| Crystal | Space group | System | experimental value | Theory | Remark | Result |
|---|---|---|---|---|---|---|
| CuGaGeSiAs2P2 | P1 | (110) surface | - | DFT (r2SCAN) | may be polar | specific surface energy 0.88 J/m^2 |
| Y2Tc3Ru | P63/mmc | - | - | DFT (r2SCAN) | - | G 37 GPa; elastic modulus (E) 104 GPa |
| Y3NiRh2 | P-3m1 | (10-14) surface, no spin | - | DFT (r2SCAN) | - | specific surface energy 1.39 J/m^2 |
| O₅Sc₂Ti | Cmc2₁ | - | - | hybrid DFT (HSE06) | - | a-axis lattice thermal conductivity at 300 K (BTE, HSE06) 9.94 W m-1 K-1; κ_L along b at 300 K (BTE, HSE06) 8.00 W m-1 K-1; HSE06 κ_ph(300 K) along the crystallographic c axis from the Peierls–Boltzmann equation 9.61 W m-1 K-1; thermal-conductivity-weighted median phonon mean free path at 300 K from HSE06 BTE calculations 50.0 nm; direction-averaged LTC in the isotopically pure limit at 300 K (phonon BTE at the HSE06 level) 9.19 W m-1 K-1; τ_4ph⁻¹/τ_tot⁻¹ for heat-carrying phonons at T = 300 K (HSE06, Boltzmann equation) 7.0 % |
| PtTe | P6₃/mmc | - | volume = 19.93 Å³/atom (diffraction) | r²SCAN+rVV10 | - | cell volume per atom 21.6 A^3/atom |
| Sc3Co4Cu | Im-3m | - | - | a learned potential, quasi-harmonic to first order, on a structure that the potential relaxed and DFT didn't | - | direction-averaged linear CTE at 300 K (MLIP) 12.7 ppm/°C; average coefficient of linear thermal expansion between 300 and 1000 K from a machine-learned interatomic potential 13.3 ppm/°C; thermodynamic Grüneisen parameter at 300 K computed with a machine-learned interatomic potential 1.66; MLIP-predicted isochoric thermal pressure coefficient at 300 K 4.56 MPa/K; MLIP-predicted coefficient of thermal expansion α_a at 300 K 12.7 ppm/°C; b-axis CTE at 300 K (ML potential) 12.7 ppm/°C |
| In₁₇Mg₄N₃₀Sn₄Y₅ | P3 | temperature: 300, grain: 50 | - | DFT (r2SCAN) | - | c-axis phonon thermal conductivity κ_ph at T = 300 K (Boltzmann transport equation, r²SCAN meta-GGA) 11.28 W m-1 K-1; κ_L/κ_L,bulk for a grain size of 50 nm (r2SCAN, 300 K) 31 % |
| CaPb4Se5 | P4/nmm | - | - | r²SCAN+rVV10 | - | G 31 GPa; elastic modulus (E) 78 GPa |
| 3R-copper(I) aluminate | - | temperature: 300 | - | Boltzmann equation in r²SCAN | - | average phonon linewidth-to-frequency ratio at 300 K from the Boltzmann transport equation with r2SCAN 1.91 %; fractional contribution of intermode tunnelling to κ_ph at T = 300 K from the phonon Boltzmann equation in r2SCAN 0.25 % |
| AlSnSr | P6₃mc | - | - | linear response in r²SCAN | - | electron-phonon coupling constant λ (r2SCAN) 0.67 |
| MgSiTe5 | I-4 | - | - | hybrid DFT (HSE06) | - | calculated bandgap 1.73 eV |
| HgO₆Ta₂ | Pnma | - | - | DFT (r2SCAN) | - | G 52.8 GPa; elastic modulus (E) 136 GPa |
| thorium monosulphide (ThS) | P6₃/mmc | (101̄2) surface | ThS (Fm-3m): work function = 3.4 eV (Richardson value, A = 100 A/cm2K2, thermionic emission) | DFT (r2SCAN) | - | E_vac − E_F 2.76 eV |
| B3AsSe2 | P-3m1 | - | - | hybrid DFT (HSE06) | - | calculated direct gap E_g^dir 2.14 eV |
| Bi12SnO20 | I23 | - | - | a photodiode's simulation (drift-diffusion, with HSE06's gap and AMSET on r²SCAN's bands) | - | photodetector bandwidth 0.94 GHz; bandwidth × quantum efficiency 0.94 GHz; saturation photocurrent density 177.3 A/cm²; QE at 248 nm 100 % |
| Al₂Cu₂SeTe₃ | C2 | - | - | PBEsol, with HSE06's band energies | - | share of electron resistivity from LA and TA phonon scattering (nearest 5%) 5 %; electron momentum scattering time 150 fs; electron mobility along the highest-mobility axis (full matrix elements) 1300 cm²/Vs; absolute value of the Seebeck coefficient S at n = 10¹⁸ cm⁻³ (n-type, same model) 240 uV/K; conduction-band density-of-states mass from the HSE06 band structure 0.20 mₑ; n-type weighted mobility μ_n(m_d*/m_0)^(3/2) 110 cm²/Vs |
| MnO₆Ti₂ | P4₂/mnm | - | - | r²SCAN+U | - | cell volume per atom 10.1 A^3/atom |
| Cu2SiC2O2F6 | P-3 | (11-22) surface | - | r²SCAN+U+rVV10 | perhaps lowered by a distortion | specific surface energy 0.14 J/m^2 |
| cubic aluminium antimonide | - | - | formation enthalpy = -50.4 kJ/mol, or -0.261 eV/atom (298 K) | hybrid DFT (HSE06) | - | E_form -0.29 eV/atom |
| HgMgP₄Si₂ | I4̄ | - | - | hybrid DFT (HSE06) | - | E_form -0.33 eV/atom |
| Mg5Sn3(CN2)2N6 | R-3m | - | - | DFT (r2SCAN) | - | bulk modulus K 155 GPa |
| α-magnesium dihydride | P4₂/mnm | temperature: 300, bands: hse06, carriers: electrons, doping: 19 | - | r²SCAN's bands fitted to HSE06's (with spin-orbit coupling) | - | energy gap E_g of the band structure used, at the HSE06+SOC level 4.85 eV |
| GeTe₃Tl₃ | R3̄ | temperature: 600, bands: hse06, carriers: holes, doping: 19 | - | AMSET without the carriers' screening of phonons (r²SCAN's bands fitted to HSE06's, with spin-orbit coupling) | - | hole mobility at 600 K (AMSET) 8 cm²/Vs; μ_h (AMSET, 600 K, second-best axis) 6 cm²/Vs; POP share of the total hole scattering rate at 600 K (pure crystal) 91 %; Fröhlich scattering rate for holes in the pristine material at 600 K 196.7 per ps; hole mobility at p = 10¹⁹ cm⁻³ and 600 K (AMSET) 8 cm²/Vs; σ (p = 10¹⁹ cm⁻³, 600 K, AMSET) 12 S/cm |
| CaZn2Si4As6 | P312 | - | - | DFT (PBEsol) | - | bulk modulus K 70 GPa |